Simulation summary

* monoclinic In₃Ga₂P₂As₃ (Cm, No. 8), Ge at the P position (next to 2 Ga and 2 In), sublattice concentration 1/6: MACE-MPA-0 (machine-learned potential) substitution energy 0.82 eV
* ilmenite-type ZnSiO₃, Ni at the Zn position, sublattice concentration 1/8: r2SCAN net spin moment of the cell 2 μB, largest spin moment on one atom 1.684 μB
* rhombohedral PbCdSTe (R3m, No. 160): HSE06@PBE theoretical band gap 0.68 eV
* cubic perovskite SrSiO₃, Re at the Si position, sublattice concentration 1/8: mBJ net spin moment of the cell 3 μB, largest spin moment on one atom 2.403 μB
* 1T-TiS₂, Sb at the Ti position, sublattice concentration 1/9: rVV10 density of states within about 0.4 eV of the Fermi level 0.237 states/eV per atom
* HfPd3 (Pm-3m), Zr substituting for Hf, 1 in 8: rMS-RPBEl (remark: doubtful: it includes the strain energy of another functional's geometry) substitution energy 0.25 eV
* trigonal Ag₇Cu₂ (P3̄m1, No. 164), Pt at the Ag position (site 2 of 4), sublattice concentration 1/28: TM (remark: doubtful: it includes the strain energy of another functional's geometry) substitution energy -0.34 eV
* tetragonal PdNiCu₄ (P4/mmm, No. 123): BEEF-vdW (remark: doubtful: it includes the strain energy of another functional's geometry) energy of formation 0.00 eV/atom
* (112̄0) trigonal HgSnS surface (P3m1, No. 156), 5.9 Å thick film: LDA (remark: doubtful: it includes the strain energy of another functional's geometry) surface energy 0.32 J/m2
* (100) orthorhombic CuBiS₂ surface (Fdd2, No. 43), 9.5 Å thick film: LDA ionization energy 4.76 eV
* (001) orthorhombic AgZn₄ surface (Immm, No. 71), 20.4 Å thick film: r2SCAN work function 4.08 eV
* chalcopyrite AgAlS2 (I-42d), Sc substituting for Ag, 1 in 8: mBEEF (remark: doubtful: it includes the strain energy of another functional's geometry) substitution energy 0.05 eV
* orthorhombic TiGeO₄ (Pmc2₁, No. 26), Se at the O position (next to 2 Ge and 1 Ti), sublattice concentration 1/16: vdW-DF2 (remark: doubtful: it includes the strain energy of another functional's geometry) substitution energy 2.69 eV
* cubic KBaHgSb (F4̄3m, No. 216), neutral Ba-on-K antisite defect, 32-atom supercell: PBEsol+D3 theoretical widest gap near the Fermi level 0.743 eV, theoretical gap between filled and empty levels 0.000 eV
* orthorhombic RuBiPb (Fdd2, No. 43): HSE06 energy of formation 0.13 eV/atom
* monoclinic Ga₂SeTe₂ (Cc, No. 9): GLLB-SC theoretical band gap 2.19 eV; vs experimental value: Ga2SeTe2 (defect zincblende, vacancies without long-range order, F-43m): band gap = 1.27 eV (optical transmission and reflectance)